First-principles data

As measured, HfCuRbS3 (Cmcm) has a band gap of 1.7 eV (powder, diffuse reflectance).
Q: What does HSE06 give for HfCuRbS3 (space group Cmcm)?
A: The calculated smallest valence-to-conduction band separation at the same k-point is 1.70 eV, the calculated band gap in the presence of spin-orbit coupling is 1.70 eV, the volumetric mass density is 5.17 g/cm^3 and the decomposition energy ΔEd (compound minus competing phases) is -75 meV/atom.

Task: estimate the RPBE result for Zr8Hf8C12F9 (10-10) (space group P-3m1) (slab: large).
Answer: ΔE_CO* (RPBE) -3.22 eV

Q: What does r2SCAN give for ScZrC2 (space group R-3m)?
A: The E_f is -0.66 eV/atom.

Q: What does HSEsol give for Zn12Mg4AcNaN12 (space group R3)?
A: The E_f is -0.27 eV/atom.

Q: What does r2SCAN+U give for Rh2Ni3O6 (space group C2/m)?
A: The volumetric mass density is 7.05 g/cm^3 and the decomposition energy ΔEd (compound minus competing phases) is 121 meV/atom.

Q: What does HSE06 give for Ag2Ba5Li3Te5F5 (space group P2/c)?
A: The cell volume per atom is 24.9 Å³ per atom.

Q: What does r2SCAN give for the (10-13) surface of Sc2Mg3Si3 (space group P63/mcm)?
A: The vacuum work function is 3.70 eV.

Task: estimate the QSGW with the vertex result for YKTe2 (space group R-3m).
Answer: fundamental gap from vertex-corrected quasiparticle self-consistent GW 2.62 eV and Eg^dir (QSGW + vertex) 3.62 eV

Q: What does r2SCAN give for ordered Hf0.5Ti2.5C2 (space group C2/m)?
A: The specific surface energy of the easiest face in its most favourable termination is 1.77 J m⁻² and the WF of the most easily formed facet in its most stable termination is 3.57 eV.

Q: What does r2SCAN give for W3Ga2Li2TeO16 (space group P2)?
A: The volumetric mass density is 7.12 g/cm^3, the decomposition energy ΔEd (compound minus competing phases) is 14 meV/atom and the cohesive energy per atom is 5.45 eV/atom.

Q: What does r2SCAN give for Al8Tc9Ge10 (space group I4mm)?
A: The E_f is -0.41 eV/atom.

Task: estimate the HSE06 result for TiZnCuKSe3S (space group Ama2).
Answer: calculated band-gap energy 2.49 eV

Q: What does r2SCAN give for NaRh2Au2In7 (space group Cmm2)?
A: The volumetric mass density is 8.74 g/cm^3, the decomposition energy ΔEd (compound minus competing phases) is 85 meV/atom, the cohesive energy per atom is 3.29 eV/atom and the density of states at the Fermi level is 0.47 per eV per atom.

Q: What does r2SCAN+rVV10 give for Cd2O2HF (0001) (space group R-3m)?
A: The ionization energy (IE) calculated with a semilocal XC functional is 7.71 eV and the electron affinity χ from a semilocal functional is 6.31 eV.

Task: estimate the r2SCAN result for Ta4Ti3Ba8O24 (space group P-3m1).
Answer: rigidity modulus 80 GPa and Young's modulus 203 GPa

Task: estimate the r2SCAN result for GaVB (0 1 0) (space group Cmcm).
Answer: γ_surf 0.92 J m⁻²